First-principles data

1. AsInSn in I4mm, No. 107: SCAN+rVV10 formation energy per atom 0.13 eV per atom
2. Mo4STe9V in Cm, No. 8: r2SCAN+rVV10 average first-shell bond length around the V site 2.209 Å
3. Ag2AsO6P in C2/m, No. 12: HSE06 hybrid DFT formation energy per atom -1.28 eV per atom
4. O2W in C2/c, No. 15: rMS-RPBEl (remark: doubtful: it includes the strain energy of another functional's geometry) formation energy per atom -1.47 eV per atom; vs measured: O2W (P21/c): formation enthalpy = -589.6 kJ/mol (298 K, Kubaschewski thermochemical tables)
5. In3Ag2Co2Sb3 in P3m1: r2SCAN meta-GGA single-crystal elastic constant C33 88.03 GPa, single-crystal elastic constant C44 31.88 GPa, isotropic Poisson ratio (VRH) 0.357, aggregate compressional wave velocity VP 3.619 km/s, transverse sound velocity vt of the polycrystalline aggregate 1.708 km/s, θD from elastic constants 206.6 K
6. NbMoS4, sheet, +2% biaxial strain in its plane: r2SCAN meta-GGA work function 6.22 eV
7. C4SiTa2V in P3m1, No. 156: PET-OMat-S (machine-learned potential) formation energy per atom 0.04 eV per atom
8. ZrNi4In in F-43m: HSE06 hybrid DFT calculated bandgap energy 0.00 eV
9. Al2C2TaTi3 in P-3m1, No. 164: vdW-DF2 D(E) averaged from about 0.4 eV below to about 0.4 eV above EF 0.401 states/eV per atom
10. ReSe10Ta4 in Cm, No. 8: r2SCAN-L (remark: doubtful: it includes the strain energy of another functional's geometry) formation energy per atom -0.80 eV per atom
11. AsGa3In3NP4 in P1, No. 1, (010) biaxial strain, ε = -0.75%: GGA-PBEsol volume per atom 21.0 Å³ per atom
12. CdHgSe5Zn3 in Imm2, No. 44, (001) biaxial strain, ε = +3%: GGA-PBEsol volume per atom 25.2 Å³ per atom
13. NNbO5 in P4/nmm, No. 129: PET-MAD-S 1.6 (machine-learned potential) single-crystal elastic constant C44 48.22 GPa, isotropic Poisson ratio (VRH) 0.264, aggregate compressional wave velocity VP 7.692 km/s, transverse sound velocity vt of the polycrystalline aggregate 4.355 km/s, θD from elastic constants 655.0 K
14. AgNb6Pd3 in Amm2, No. 38: GGA-PBEsol B0 190 GPa
15. C9H6FeO8 in P-1, No. 2: rVV10 (remark: without LO-TO splitting) highest phonon wavenumber at q = 0 (without LO–TO splitting) 3106 cm⁻¹
16. MoNi14V in Imm2, No. 44: r2SCAN meta-GGA formation energy per atom 0.01 eV per atom
17. BrCl6Cs2Cu in I4/mmm, No. 139: HSE06 hybrid DFT cell parameter a 7.696 Å, lattice parameter c 10.98 Å, ρ 3.178 g/cc, ⟨dNN⟩ 2.569 Å, minimum distance from Cs to its nearest neighbors 3.866 Å, longest Cs–neighbour distance in the first coordination sphere 3.903 Å
18. Ca2Zn4AlGa3 in C222: DFT-LDA volume per atom 17.8 Å³ per atom
19. C4MoSiTi2 in P3m1, No. 156: HSE06 hybrid DFT volume per atom 12.1 Å³ per atom
20. Ge2Si5Sn3 in Imm2, No. 44: GGA-PBEsol formation energy per atom 0.11 eV per atom
21. P2ScZr in R-3m, No. 166, uniaxial strain ∥ [0001]: +2.4%, transverse dimensions constant: optB88-vdW D(E) averaged from about 0.2 eV below to about 0.2 eV above EF 0.414 states/eV per atom, Fermi velocity averaged over the Fermi surface 5.808 10⁵ m/s
22. Mn3Mo in Cmcm, No. 63: r2SCAN meta-GGA magnetic moment per atom 0.72 μ_B/atom
23. HfInPt in P-62m, No. 189: MACE-MPA-0 (machine-learned potential) polycrystalline shear modulus in the Voigt-Reuss-Hill approximation 50.79 GPa, Young's modulus (Voigt–Reuss–Hill average) 136.2 GPa, single-crystal elastic constant C11 218.4 GPa, single-crystal elastic constant C12 124.4 GPa, single-crystal elastic constant C13 113.7 GPa, single-crystal elastic constant C33 165.3 GPa
24. HfO8Ta2V in C222, No. 21, under an applied pressure of 9 GPa: r2SCAN meta-GGA D(E) averaged from about 0.4 eV below to about 0.4 eV above EF 0.254 states/eV per atom, degree of spin polarisation around EF 80.28 %, maximum local spin moment 2.324 Bohr magnetons
25. L10 AlTi, under uniaxial strain of +2.25% in the [110] direction: GGA-PBEsol volume per atom 15.9 Å³ per atom
26. Hg2Pb4S5Se in P3m1, No. 156: HSEsol calculated minimum direct band gap 1.022 eV
27. PbS5Sn4 in I4, No. 79: PET-OMat-S (machine-learned potential) softest optical mode frequency at q = 0 (negative if unstable) -40.35 cm⁻¹
28. α-P2Zn3 in P42/nmc, No. 137, under uniaxial strain of +1.2% in the [001] direction: GGA-PBEsol calculated bandgap energy 0.23 eV; vs measured: unstrained P2Zn3 (tetragonal, P42/nmc): band gap = 1.5 eV (direct)
29. CuHg2InS4 in Cm, No. 8, (100) biaxial strain, ε = -2.4%: r2SCAN meta-GGA cell parameter a 15.25 Å, b lattice parameter 3.942 Å, lattice parameter c 6.792 Å, ρ 6.422 g/cc, ⟨dNN⟩ 2.386 Å, minimum distance from S to its nearest neighbors 2.272 Å
30. PbPd in Pnma, No. 62: AM05 optical reflectivity at a wavelength of 589 nm 63.70 %, n(589 nm) 2.440, extinction coefficient at 589 nm 3.879, n(193 nm) 1.048, extinction coefficient at 193 nm 1.877
31. FeRuTaTl in F-43m, No. 216: HSE06 hybrid DFT (remark: doubtful) calculated minimum direct band gap 0.834 eV
32. AuFePt6 in P4/mmm, No. 123: DFT-LDA maximum local spin moment 2.994 Bohr magnetons, orbital magnetic moment of the most magnetic element 0.068 Bohr magnetons